Calculated properties

At the PBEsol level, TaWO4 (space group #65) shows a lattice constant a of 7.003 angstrom, a b of 7.046 angstrom, a lattice constant c of 2.756 angstrom, a mass per unit volume of 10.47 g/cm3, a ⟨d_NN⟩ of 1.994 angstrom and a closest atom–atom distance of 1.976 angstrom. At the PBE level, Te substituting for As (site 2 of 2) in In4PAs3 (space group Pmm2) (16.7% Te) shows a lattice constant a of 4.398 angstrom, a b of 8.848 angstrom, a lattice constant c of 6.220 angstrom, a mean distance between the dopant and its 4 nearest neighbours of 2.938 angstrom and a relative change in volume per atom of 4.965 %. According to r2SCAN, a gallium substitutional on germanium (GaGe) in A15 Mo3Ge (space group #223) (1 of 8 replaced) has a lattice constant a of 4.940 angstrom, a mean distance between the dopant and its 12 nearest neighbours of 2.763 angstrom and a relative change in volume per atom of 0.015 %. At the PBEsol level, Zn3InAlO6 (space group R3m) shows a lattice constant a of 3.250 angstrom and a lattice constant c of 41.29 angstrom. According to r2SCAN, an oxygen substitutional on nitrogen (ON) (site 3 of 4) in ordered Sc0.5In0.5N (space group #10) (1 of 12 replaced) has a lattice constant a of 5.593 angstrom, a b of 3.262 angstrom, a lattice constant c of 7.984 angstrom, a mean distance between the dopant and its 6 nearest neighbours of 2.348 angstrom and a relative change in volume per atom of 0.403 %. Measurements on Na0.5Bi0.5TiO3 (alloy, rhombohedral perovskite, R3c) find a density of 6.01 g/cm³ (ceramic, X-ray density, powder XRD Rietveld). According to PBE, NaBiTi2O6 (space group C2/m) has a lattice constant a of 10.91 angstrom, a b of 5.462 angstrom, a lattice constant c of 5.687 angstrom, a mass per unit volume of 4.473 g/cm3, a ⟨d_NN⟩ of 1.953 angstrom and a lattice angle β of the conventional cell of 111.8 degrees. According to PBEsol, ZrNb3C4 (space group R-3m) has a lattice constant a of 3.181 angstrom and a lattice constant c of 31.22 angstrom. At the PBEsol level, NiCuAl2 (space group P4/mmm) shows a lattice constant a of 2.903 angstrom and a lattice constant c of 5.824 angstrom. At the LDA level, a zirconium substitutional on yttrium (ZrY) (site 1 of 3) in YScN2 (space group #156) (1 of 9 replaced) shows a lattice constant a of 3.267 angstrom, a lattice constant c of 15.96 angstrom, a mean distance between the dopant and its 6 nearest neighbours of 2.249 angstrom and a relative change in volume per atom of -1.036 %. As measured, GeSe (Pnma) has a = 10.833, b = 3.836, c = 4.395 Å (orthorhombic alpha-GeSe, single crystal, 250.7 K, Pnma setting, single-crystal XRD, on the paper's own axes) and a density of 5.52 g/cm³ (orthorhombic). According to rev-vdW-DF2, orthorhombic germanium monoselenide has a lattice constant a of 11.12 angstrom, a b of 3.904 angstrom, a lattice constant c of 4.355 angstrom, a mass per unit volume of 5.326 g/cm3, a ⟨d_NN⟩ of 2.576 angstrom and a mean interlayer distance of 5.561 angstrom. According to PBEsol, a bismuth substitutional on tin (BiSn) in ordered Si0.5Ge0.25Sn0.25 (space group #156) (11.1% Bi-doped) has a lattice constant a of 4.070 angstrom, a lattice constant c of 6.745 angstrom, a mean distance between the dopant and its 4 nearest neighbours of 2.679 angstrom and a relative change in volume per atom of 0.801 %. According to PBEsol, IrCuAl2 (space group #186) has a lattice constant a of 4.154 angstrom and a lattice constant c of 7.730 angstrom. As measured, NaI (Fm-3m) has a = 6.47 Å (fcc, 298 K) and a density of 3.67 g/cm³. At the PBEsol level, sodium iodide (space group #225) shows a lattice constant a of 6.405 angstrom, a mass per unit volume of 3.789 g/cm3, a ⟨d_NN⟩ of 3.202 angstrom and a closest atom–atom distance of 3.202 angstrom. According to PBEsol, a niobium substitutional on tin (NbSn) in cadmium metastannate (space group #155) (1 of 8 replaced) has a lattice constant a of 5.583 angstrom, a lattice constant c of 14.43 angstrom, a mean distance between the dopant and its 6 nearest neighbours of 2.013 angstrom and a relative change in volume per atom of 0.826 %. At the PBE+D3(BJ) level, SnMoS2Se2 (space group #156) shows a lattice constant a of 3.429 angstrom and a lattice constant c of 12.22 angstrom. At the PBEsol level, a fluorine substitutional on oxygen (FO) (site 5 of 8) in ordered Hf0.25Ti0.75O2 (space group #6) (1 of 16 replaced) shows a lattice constant a of 6.044 angstrom, a b of 3.823 angstrom, a lattice constant c of 9.187 angstrom, a mean distance between the dopant and its 3 nearest neighbours of 2.205 angstrom and a relative change in volume per atom of 1.517 %. At the PBEsol level, an aluminum substitutional on beryllium (AlBe) in BeLa3PS4 (space group #215) (1 of 4 replaced) shows a lattice constant a of 6.102 angstrom, a mean distance between the dopant and its 4 nearest neighbours of 2.216 angstrom and a relative change in volume per atom of 1.415 %. At the PBEsol level, As substituting for Ge (site 1 of 13) in Ge13Si3 (space group P3m1) (7.69% As) shows a lattice constant a of 4.011 angstrom, a lattice constant c of 25.88 angstrom, a mean distance between the dopant and its 4 nearest neighbours of 2.450 angstrom and a relative change in volume per atom of 0.835 %. At the PBEsol level, Hf2ZrCN2 (space group #156) shows a lattice constant a of 3.225 angstrom and a lattice constant c of 7.888 angstrom. According to PBEsol, a cadmium substitutional on aluminum (CdAl) in ordered Al0.25Ga0.75P (space group #215) (1 of 4 replaced) has a lattice constant a of 5.465 angstrom, a mean distance between the dopant and its 4 nearest neighbours of 2.484 angstrom and a relative change in volume per atom of 1.064 %. According to PBEsol, a sheet of hafnium silicon telluride (with +0.5% equibiaxial strain applied in the sheet plane) has a lattice constant a of 3.636 angstrom and a distance between the outermost atomic planes of 6.895 angstrom. According to PBEsol, a silver substitutional on palladium (AgPd) in cubic Laves phase SrPd2 (space group #227) (1 of 16 replaced) has a lattice constant a of 7.808 angstrom, a mean distance between the dopant and its 6 nearest neighbours of 2.763 angstrom and a relative change in volume per atom of 1.018 %. At the PBEsol level, CdSnPAs (space group R3m) shows a lattice constant a of 4.247 angstrom, a lattice constant c of 20.61 angstrom, a mass per unit volume of 5.215 g/cm3, a ⟨d_NN⟩ of 2.567 angstrom and a closest atom–atom distance of 2.556 angstrom. At the r2SCAN level, Sb substituting for Sn (3-fold site) in Ge2Si3C3Sn2 (space group P3m1) (1 in 6) shows a lattice constant a of 3.615 angstrom, a lattice constant c of 14.92 angstrom, a mean distance between the dopant and its 3 nearest neighbours of 2.204 angstrom and a relative change in volume per atom of 0.635 %. At the PBE level, an arsenic substitutional on silicon (AsSi) (next to 4 Si) in ordered Si0.75Sn0.25 (space group #115) ((001)-oriented, in-plane biaxial strain of +1.6%, 1 of 24 sites doped) shows a lattice constant a of 4.128 angstrom, a lattice constant c of 5.713 angstrom, a mean distance between the dopant and its 4 nearest neighbours of 2.514 angstrom and a relative change in volume per atom of -0.122 %. At the PBE level, SiAl2 (space group #139) (remark: doubtful: the k-mesh, or the interpolation on it, may be too coarse) shows a lattice constant a of 2.848 angstrom and a lattice constant c of 11.56 angstrom. At the r2SCAN level, a tantalum substitutional on niobium (TaNb) in Hf2Ti2NbN5 (space group #160) (1 of 4 replaced) shows a lattice constant a of 3.113 angstrom, a lattice constant c of 37.99 angstrom, a mean distance between the dopant and its 6 nearest neighbours of 2.196 angstrom and a relative change in volume per atom of 0.027 %. At the PBE level, GdO (space group F-43m) (remark: not the ground state) shows a lattice constant a of 5.389 angstrom, a mass per unit volume of 7.354 g/cm3, a ⟨d_NN⟩ of 2.333 angstrom and a closest atom–atom distance of 2.333 angstrom. According to PBEsol, a bismuth substitutional on tellurium (BiTe) in a sheet of Sc2Se2Te (1 of 7 replaced) has a lattice constant a of 3.920 angstrom, a distance between the outermost atomic planes of 6.574 angstrom, a mean distance between the dopant and its 6 nearest neighbours of 3.025 angstrom and a relative change in area per atom of -0.899 %. According to PBE, a boron substitutional on germanium (BGe) (site 2 of 2) in germania (space group #65) (12.5% B doping, +0.75% biaxial strain in the (110) plane) has a lattice constant a of 6.354 angstrom, a b of 6.397 angstrom, a lattice constant c of 2.928 angstrom, a mean distance between the dopant and its 6 nearest neighbours of 2.025 angstrom and a relative change in volume per atom of 0.328 %. At the PBE level, TiFeSb4 (space group I422) shows a lattice constant a of 6.647 angstrom, a lattice constant c of 5.748 angstrom, a mass per unit volume of 7.725 g/cm3, a ⟨d_NN⟩ of 2.883 angstrom and a closest atom–atom distance of 2.874 angstrom. According to PBEsol, Ca3Ag3P2As (space group #189) has a lattice constant a of 6.981 angstrom, a lattice constant c of 4.191 angstrom, a mass per unit volume of 5.451 g/cm3, a ⟨d_NN⟩ of 2.740 angstrom and an average bond length from P to its 9 closest atoms of 2.853 angstrom.